First-principles data

V4AlSn (space group I422); MACE-MPA-0 (machine-learned potential) (remark: without LO-TO splitting); highest optical phonon frequency at Γ: 360 cm⁻¹
VHg (space group Pm-3m); DFT-PBEsol (remark: not the ground state); volumetric mass density: 12.14 g/cm³; average nearest-neighbor distance: 2.817 Å; lattice parameter a: 3.253 Å; minimum Hg–neighbor distance d_min: 2.817 Å
AuNiCo6In4 (space group P3m1), constrained to the AuAgCo6In4 lattice; vdW-DF2; net magnetization: 0.65 μ_B/atom
Rb2SnH5F (space group I4mm); TASK; median optical transition energy: 9.927 eV
BaSrH2Br4 (space group P1), P1 chemical order, 58% hetero-pairs; DFT-PBEsol; cell volume per atom: 27.3 Å³ per atom
Cr2B (space group I4/mcm), at 3 GPa; DFT-PBEsol; cell volume per atom: 9.0 Å³ per atom; vs expt.: Cr2B (I4/mcm) at ambient pressure: volume = 9.67 Å³/atom (diffraction)
Rb2AgTlF6 (space group Fm-3m); M06-SX; theoretical minimum direct band gap: 2.362 eV
Sb2S7 (space group P-1); HSE06+D3(BJ); theoretical minimum direct band gap: 1.993 eV
Au4In3Sn3Sb2 (space group R3m); DFT-r2SCAN; lattice parameter a: 4.653 Å; length of lattice vector c: 48.17 Å; volumetric mass density: 9.555 g/cm³; average nearest-neighbor distance: 2.866 Å; min. In–1NN distance: 2.821 Å; d_max from In to its first coordination shell: 3.435 Å
Sr2Pt4Si3 (space group I-4m2), (100) biaxial strain, ε∥ = -3%, ε⊥ = 0; DFT-PBEsol; electronic DOS in a window of about ±0.2 eV centered on the Fermi energy: 0.556 states/eV per atom; strain energy: 32.19 meV/atom; half-trace of the in-plane stress tensor (compression negative): -9.610 GPa
Ba3BiO (space group Pm-3m), (111) biaxial strain, ε = +1%; DFT-r2SCAN; electronic DOS in a window of about ±0.2 eV centered on the Fermi energy: 0.530 states/eV per atom; strain energy: 1.295 meV/atom; half-trace of the in-plane stress tensor (compression negative): 0.748 GPa
HgSnBi2 (space group Fm-3m); DFT-PBEsol; formation energy per atom: 0.06 eV/atom
Y2WCo2 (space group Immm); PET-OMat-S (machine-learned potential); GH: 36.55 GPa; modulus of elasticity (Hill average): 98.65 GPa; νH: 0.350; longitudinal sound speed in the polycrystalline material: 4.324 km s⁻¹; transverse acoustic velocity vT in polycrystalline form: 2.079 km s⁻¹; Debye temperature derived from elastic moduli: 261.6 K
InAlWO6 (space group P-31c), (11-20) biaxial strain, ε = +2.4%; DFT-PBEsol; cell volume per atom: 11.3 Å³ per atom
Co5Al3 (space group P3m1); EAM (force field) (remark: doubtful: it relaxed to a cell whose proportions differ from the given one's by over 8%); C44: 38.63 GPa; νH: 0.334; longitudinal sound speed in the polycrystalline material: 5.121 km s⁻¹; transverse acoustic velocity vT in polycrystalline form: 2.558 km s⁻¹; Debye temperature derived from elastic moduli: 364.4 K
Lu2Ni4InSi3 (space group P-4m2); TASK (remark: doubtful); imaginary part of the refractive index at 589 nm: 2.408
Mo2IrPt5 (space group Amm2), -1% biaxial strain in the (001) plane; SOGGA; electronic DOS in a window of about ±0.2 eV centered on the Fermi energy: 0.858 states/eV per atom; strain energy: 5.279 meV/atom; half-trace of the in-plane stress tensor (compression negative): -5.673 GPa
Hf5Se3S (space group Cm); DFT (LDA); electronic DOS in a window of about ±0.2 eV centered on the Fermi energy: 0.474 states/eV per atom
SnGeSi4N8 (space group I-4); DFT-r2SCAN; theoretical band-gap energy: 3.14 eV
La2YScO6 (space group P-6m2); DFT-PBEsol; cell volume per atom: 19.3 Å³ per atom
milotaite (PdSbSe); DFT (LDA) (remark: doubtful: it includes the strain energy of another functional's geometry); formation energy per atom: -0.43 eV/atom
Ta10Nb3 (space group P-1); DFT-r2SCAN; d_max from Nb to its first coordination shell: 2.870 Å
TiRuPtCu (space group Pmmm), at 6 GPa; LDA+SOC; electronic DOS in a window of about ±0.2 eV centered on the Fermi energy: 0.885 states/eV per atom; ⟨vF⟩: 2.666 10⁵ m/s
Cs2CrF5 (space group P4/mmm), constrained to the Cs2MoF5 lattice; DFT-HSE06; maximum site-projected spin moment: 2.859 μ_B